Calculated properties

Task: estimate the RPBE result for chalcopyrite silver aluminum disulfide.
Answer: computed VBM–CBM gap 2.05 eV
When it is measured, the band gap is 3.13 eV (single crystal, room-temperature gap).

Task: estimate the PBEsol result for Cd4S2TeSe (Pm) (1 + 1 superlattice) (remark: doubtful: the gap is so narrow that the bands may be inverted).
Answer: hole effective mass (harmonic mean over directions) 0.147 m_e

Q: What does HSE06 give for a free-standing 2D crystal of indium(II) telluride (parallel bilayer, Te-on-Te stacking)?
A: The computed minimum direct energy gap is 1.886 eV.

Task: estimate the rev-vdW-DF2 result for a free-standing 2D crystal of tungsten telluride (2L, θ = 180°, Te-over-hollow registry).
Answer: electron affinity (EA) 3.85 eV

Task: estimate the PET-OMat-S (machine-learned potential) result for fcc Ca (Fm-3m).
Answer: atomic volume 42.0 Å^3/atom
When it is measured, the volume is 43.34 Å³/atom (diffraction).

Task: estimate the rev-vdW-DF2 result for GaIn₃S₂Te₂ (P3m1).
Answer: atomic volume 30.1 Å^3/atom

Task: estimate the r²SCAN result for Al4SbAs3 (P3m1).
Answer: atomic volume 24.5 Å^3/atom

Q: What does r²SCAN give for Ag₂AsAu (Cmcm) (remark: doubtful: it includes the strain energy of another functional's geometry)?
A: The ΔHf is 0.01 eV atom⁻¹.